Computed values

Crystal; Space group; Theory; Remark; Result; measured
Al2SbAs; P-4m2; GW (G₀W₀@HSE06); -; computed bandgap energy 1.7 eV; -
Ba2HOI; P3m1, trigonal; r2SCAN+rVV10; -; "elastic shear modulus 17 GPa; Young's modulus of elasticity 44 GPa"; -
CaTaN2; R-3m, rhombohedral; DFT (PBEsol); -; ΔEf -1.4 eV per atom; formation enthalpy -643.7 kJ/mol (powder, high-temperature oxide melt drop solution calorimetry)
half-Heusler LiMgAs; -; AFQMC on cohesion (against r2SCAN); -; change in cohesive energy on going from DFT to auxiliary-field QMC 0.00 eV per atom; -
perovskite CdVO3; Pnma, orthorhombic; DFT (r2SCAN); -; "volumetric mass density 6.65 g/cm³; formation energy ΔEcp relative to the most competing phases 44 meV atom⁻¹; cohesive energy 4.94 eV per atom; N(EF) 0.26 per eV per atom"; -
NH4CoPO4·6H2O; Pmn21; a test of r2SCAN+U+rVV10's magnetic order (no splitting calculated); not an altermagnet; mean altermagnetic spin-splitting energy calculated with the HSE06 hybrid functional 0.000 eV; -
TiCu3(121) surface; Pmmn, orthorhombic; DFT (r2SCAN); -; E_vac − EF 4.3 eV; -
ZrSe5; Cmcm, orthorhombic; r2SCAN+rVV10; -; "average voltage vs. Li down to 0.05 V 1.63 V; Li storage capacity down to 0.05 V 551 mAh/g; volume change on Li uptake down to 0.05 V 83 %"; -